Crystal	Space group	System	Method	Remark	Result	measured
La2ScRh4Si3	C222, #21	substitutional silver on the rhodium site (site 2 of 3), 1/12 substitution	TM	doubtful: it includes the strain energy of another functional's geometry	energy of substitution 2.12 eV	-
ZrCo2Al	Pm-3m	-	rev-vdW-DF2	-	average DOS within approximately ±0.4 eV of the Fermi level 0.745 states/eV per atom; spin polarisation near the Fermi level 9.10 %; maximum local spin moment 0.587 Bohr magnetons	-
Hf7TiC6N2	Cm, #8	neutral carbon-on-nitrogen antisite (site 2 of 2), supercell of 32 atoms	DFT (r2SCAN)	-	mean outward displacement of first-shell atoms from the defect site -0.016 Å; largest host-atom relaxation distance 0.021 Å	-
BaAg7Zn5	Cm, #8	substitutional lead on the silver site (next to 6 Ag, 2 Ba and 4 Zn), 1/14 substitution	HSEsol	-	average DOS within approximately ±0.4 eV of the Fermi level 0.292 states/eV per atom	-
VPt3	Pm-3m, #221	-	DFT (r2SCAN)	-	cell volume per atom 14.8 A^3/atom	volume 14.59 Å³/atom (diffraction)
Nb7Ru	I4/mmm, #139	(100) slab, slab thickness = 4.6 Å	DFT-PBEsol	-	average DOS within approximately ±0.2 eV of the Fermi level 1.315 states/eV per atom	-
Ti5Ge3	P63/mcm, #193	substitutional vanadium on the titanium site (8-fold site), 1/20 substitution	HSEsol	-	average DOS within approximately ±0.4 eV of the Fermi level 0.420 states/eV per atom	-
Ca6PdAu5	Cmmm	(010) surface, 22.6 Å film	HISS	-	average DOS within approximately ±0.2 eV of the Fermi level 0.525 states/eV per atom	-